DFT results

We ran LDA (VWN) on LaYSn2 (P4/mmm) (on the lattice of LaYAl2) and found that its calculated electronic band gap is 0.00 eV. When FeHfNiSi₂ (I4̄m2, No. 119) (uniaxial strain ε = -2.4% along [001]) is calculated with GGA-PBEsol, the V/N is 13.1 Å^3/atom. When Na2BrCl (P4/nmm) (4 + 4 superlattice) is calculated with SCAN0, the calculated electronic band gap is 6.79 eV. We ran SCAN+rVV10 on ordered Sn₀.₈₇₅Ge₀.₁₂₅AsSe (P2, No. 3) (external pressure of 4 GPa) and found that its calculated direct band gap is 1.306 eV. When Al₂Nb₃TiW₂ (I4mm, No. 107) is calculated with SCAN (remark: doubtful: it includes the strain energy of another functional's geometry), the ΔE_mix vs. P4/mmm Ti₂WAl and P4/mmm Nb₂WAl is -19.44 meV atom⁻¹. When HfTi3S3Se5 (P3m1) is calculated with HLE17, the calculated electronic band gap is 0.00 eV. We ran r²SCAN on Sn6Si5Ge (Cm) and found that its conduction-band effective mass is 0.13 m₀. We ran WC on ClCsHRb (R3m, No. 160) ((0001) plane strained biaxially by -0.8%) and found that its V/N is 33.0 Å^3/atom. When chalcopyrite AgInSe₂ ((110) plane strained biaxially by +1%) is calculated with HSE, the calculated electronic band gap is 0.95 eV. Measurements on unstrained AgInSe2 (chalcopyrite, I-42d) find a band gap of 1.24 eV (direct). When CaPt₂SnTi (I4̄m2, No. 119) is calculated with r²SCAN+SOC (remark: doubtful: it includes the strain energy of another functional's geometry), the enthalpy of formation is -0.86 eV/atom. When Sc2In3AlN6 (Cmmm) (on the lattice of Sc2Ga3AlN6) is calculated with HSE, the calculated direct band gap is 3.827 eV. When ordered Ga₀.₅Al₁.₅Se₀.₅Te₂.₅ (Pm, No. 6) is calculated with r²SCAN+rVV10, the enthalpy of formation is -0.50 eV/atom. We ran GGA-PBEsol on W2PtAg (Amm2) and found that its B0 is 256 GPa. We ran vdW-DF-cx on AgBiCa (F4̄3m, No. 216) and found that its B0 is 55 GPa. We ran GGA-PBEsol on AgInTe₂ (P4̄m2, No. 115) and found that its isotropic shear modulus μ (Hill approximation) is 13.84 GPa, its modulus of elasticity (Hill average) is 37.65 GPa, its relative energy vs. the I4̄2d polymorph is 9.51 meV atom⁻¹, its VRH Poisson's ratio is 0.360, its polycrystalline longitudinal elastic wave velocity vl is 3.244 km/s and its isotropic aggregate VS is 1.518 km/s. As measured, AgInTe2 (diamond-like, I-42d) has a longitudinal speed of sound of 3.159 km/s (ceramic, ultrasonic resonance interference) and a transverse speed of sound of 1.516 km/s (ceramic, ultrasonic resonance interference). We ran MACE-MPA-0 (machine-learned potential) on Pd₃Zn (P6̄m2, No. 187) and found that its V/N is 15.2 Å^3/atom. When As₇B₄Ga₃ (R3m, No. 160) is calculated with optB88-vdW, the calculated direct band gap is 0.286 eV. When Ba₄O₁₂PbZr₃ (Im3̄m, No. 229) (under uniaxial strain of +1.6% in the [111] direction, other dimensions fixed) is calculated with SevenNet-l3i5 (machine-learned potential), the energy difference ΔE with respect to the unstrained lattice is 2.936 meV atom⁻¹ and the uniaxial stress (tension positive) is 3.718 GPa. We ran LDA on SnHg3Se2Te2 (Fmm2) (on the lattice of SnPb3Se2Te2) (remark: without LO-TO splitting) and found that its top zone-centre optical mode is 134 cm⁻¹. We ran r²SCAN on MgCd2ZnTe4 (Pmm2) and found that its calculated direct band gap is 1.677 eV. We ran GGA-PBEsol on CaLiLuS₃ (C2/m, No. 12) and found that its calculated electronic band gap is 1.34 eV. When ordered Mg₀.₂₅Cd₀.₅Hg₀.₂₅O (Cmmm, No. 65) is calculated with TASK, the conduction-band effective mass is 0.21 m₀. When ordered GaSe₀.₇₅S₀.₂₅ (Cm, No. 8) is calculated with HSE06+D3(BJ), the V/N is 22.9 Å^3/atom. We ran r²SCAN on CaLaSi₄ (P6/mmm, No. 191) and found that its enthalpy of formation is -0.50 eV/atom. When ordered Mg₀.₅Cd₀.₅Te₀.₂₅S₀.₇₅ (Cm, No. 8) is calculated with GGA-PBEsol (remark: doubtful), the mean high-frequency relative permittivity is 5.711 and the directionally averaged long-wavelength refractive index is 2.390. We ran PET-MAD-S 1.6+D3(BJ) (machine-learned potential) on Ca3Cd2Cu2As4 (P-3m1) (-2.25% biaxial strain in the (11-20) plane, other dimensions held) (remark: without LO-TO splitting) and found that its top zone-centre optical mode is 249 cm⁻¹. When Pt₄Ti₃ (I4/mmm, No. 139) is calculated with r²SCAN+rVV10, the density of states N(E) averaged over approximately EF ± 0.2 eV is 0.680 states/eV per atom. We ran GGA-PBEsol on CdMgO₃Zn (P3m1, No. 156) and found that its elastic stiffness c33 is 221.6 GPa, its elastic stiffness c44 is 20.34 GPa, its VRH Poisson's ratio is 0.388, its polycrystalline longitudinal elastic wave velocity vl is 5.489 km/s, its isotropic aggregate VS is 2.346 km/s and its Debye characteristic temperature from elastic data is 333.8 K. We ran optB88-vdW on MnO₄Pt (P1̄, No. 2) (remark: doubtful: it includes the strain energy of another functional's geometry) and found that its enthalpy of formation is -1.23 eV/atom. When AlAu₂Cu (P4/mmm, No. 123) is calculated with MS-PBEl, the density of states N(E) averaged over approximately EF ± 0.2 eV is 0.267 states/eV per atom and the avg. Fermi velocity vF is 10.94 10⁵ m/s. We ran GGA-PBEsol on ordered Ta₀.₅Nb₁.₅BC (Cm, No. 8) and found that its density of states N(E) averaged over approximately EF ± 0.4 eV is 0.362 states/eV per atom and its highest Gamma-point phonon wavenumber of the calculated cell is 653.4 cm⁻¹. When PbS₂Sn (R3̄m, No. 166) is calculated with GGA-PBEsol, the V/N is 24.7 Å^3/atom.